Computed values

compound	symmetry	system	theory	volume [Å³ per atom]	experimental value
Mg₃TaN₃	No. 63	-	r²SCAN	13	-
SnZrF₆	No. 148	-	r²SCAN	21	SnZrF6 (P2/c): volume = 13.83 Å³/atom (295 K, diffraction)
Zn₂YSi₂	No. 123	-	r²SCAN	17	-
HfZrS₄	No. 164	-	r²SCAN+D3(BJ)	22	-
Au2AgCuIn2	C2	-	GGA-PBEsol	18	-
YPd₂ZnGa₂	No. 164	-	optB88-vdW	18	-
Tl₃TaTe₄	No. 217	-	WC	34	-
IrRhCdPb	F-43m	-	HSE	17	-
LuZr₃N₄	No. 65	-	r²SCAN	12	-
Ca₂ZnNi₂	No. 71	-	LDA	18	-
Hf2TiSe3S3	P1	at 1.5 GPa	r²SCAN+D3(BJ)	22	-
Cu₃AsS₄	No. 215	+3% isotropic strain within the (111) plane	GGA-PBEsol	18	unstrained Cu3AsS4 (Pmn21): volume = 18.27 Å³/atom (diffraction)
ScPd₂Cu	No. 123	-	PET-OMat-S (machine-learned potential)	15	-
Ag2HgGeTe4	I-42m	-	optPBE-vdW	34	-
SnGe	Imm2	-	GFN1-xTB (tight binding)	28	-
Pt₈SnGe	No. 12	-	GGA-PBEsol	17	-